| formula | space group | case | functional | remark | result | expt. |
|---|---|---|---|---|---|---|
| tetragonal ordered ZnSe0.5Te0.5 | I-42d | - | hybrid DFT (HSE06) | - | theoretical band gap 2.22 eV | ZnSe0.5Te0.5 (alloy, F-43m): band gap = 2.12 eV |
| trigonal ordered Sn0.0625Ge0.75Si0.1875 | P3m1 | ε_biax = +3% in the (0001) plane | DFT (LDA) | - | theoretical band gap 0.00 eV | - |
| trigonal Rh2Al2Sn | P-3m1 | - | PET-OMat-S (machine-learned potential) | - | bulk modulus 134 GPa | - |
| rhombohedral SnVS4 | R3m | - | HSE06+D3(BJ) | - | energy of formation -0.62 eV per atom | - |
| monoclinic ZrSn2S4Se2 | Cm | ε_biax = +0.75% in the (010) plane | r²SCAN+D3(BJ) | - | volume 24.6 Å³ per atom | - |
| orthorhombic ordered Sc0.5Ga0.5N | Pmc2_1 | - | rev-vdW-DF2 | - | volume 12.9 Å³ per atom | - |
| Ni3In | Pm-3m | +2.4% uniaxial strain along [001] | MACE-MPA-0 (machine-learned potential) | - | volume 13.2 Å³ per atom | - |
| orthorhombic Sc3In2GaN6 | Amm2 | - | DFT (PBEsol) | - | volume 11.4 Å³ per atom | - |
| rhombohedral Sr2Co3Ge | R-3m | - | DFT (r2SCAN) | doubtful: it relaxed to a cell whose proportions differ from the given one's by over 8% | volume 19.0 Å³ per atom | - |
| CaBeZn2O4 | I-42m | - | DFT (r2SCAN) | doubtful: it relaxed to a cell whose proportions differ from the given one's by over 8% | hole mass (harmonic mean over directions) 0.911 m_e | - |
| monoclinic InAlGa2Se6 | Cm | - | MACE-MPA-0+D3(BJ) (machine-learned potential) | - | lowest optical phonon at the zone centre (negative if imaginary) 44.28 cm⁻¹ | - |
| tetragonal ordered Sn0.5Ge0.5Se2 | P-42c | - | PET-OMat-S (machine-learned potential) | - | volume 30.8 Å³ per atom | - |
| tetragonal Ag2CuTaTe4 | P-42m | - | DFT (r2SCAN) | - | density 6.523 g/cm³; mean distance to the nearest neighbour 2.637 Å; lattice constant a 6.398 Å; lattice constant c 6.036 Å; mean distance from the Ta site to its 4 nearest neighbours 2.676 Å | - |
| tetragonal Na2LiSbS4 | P-42m | - | DFT (r2SCAN) | - | energy of formation -0.91 eV per atom | - |
| tetragonal Ag2ZnSnTe4 | I-42m | - | hybrid DFT (HSE06) | - | theoretical smallest direct gap 0.398 eV; hole mass (harmonic mean over directions) 0.140 m_e | - |
| cubic MgLaCu2 | Fm-3m | ε_biax = +1.2% in the (111) plane | HSE12s | - | volume 21.3 Å³ per atom | - |
| half-Heusler MgPtSn | - | - | hybrid DFT (HSE06) | - | volume 20.8 Å³ per atom | - |
| monoclinic Ca4SeSF4 | C2/m | - | r²SCAN+D3(BJ)-ATM | doubtful: it includes the strain energy of another functional's geometry | energy of mixing from Ca2SF2 and Ca2SeF2 in the P-3m1 structure 4.110 meV/atom | - |
| LaPd2Ga3 | P6/mmm | on the lattice of LaCu2Ga3 | DFT (r2SCAN) | - | mean distance to the nearest neighbour 2.664 Å; mean distance from the Pd site to its 6 nearest neighbours 2.572 Å | - |
| Rh3Hg2Sb | P-3m1 | - | r²SCAN-L | doubtful: it includes the strain energy of another functional's geometry | energy of formation 0.01 eV per atom | - |
| monoclinic Rb2BiSbO4 | C2 | +3% uniaxial deformation along [100], cell otherwise fixed | hybrid DFT (HSE06) | - | theoretical band gap 3.01 eV | - |
| tetragonal TaRu5Si4 | P4/mmm | - | HSEsol | - | volume 12.6 Å³ per atom | - |
| hexagonal boron nitride | - | ε_[11-20] = +0.5%, uniaxial | GFN1-xTB (tight binding) | - | theoretical smallest direct gap 4.017 eV | BN (hexagonal (h-BN), P63/mmc): smallest direct gap = 6.4 eV (film, 300 K, photocurrent spectroscopy) |
| trigonal Pd2In3 | P-3m1 | - | optB88-vdW | - | volume 21.0 Å³ per atom | - |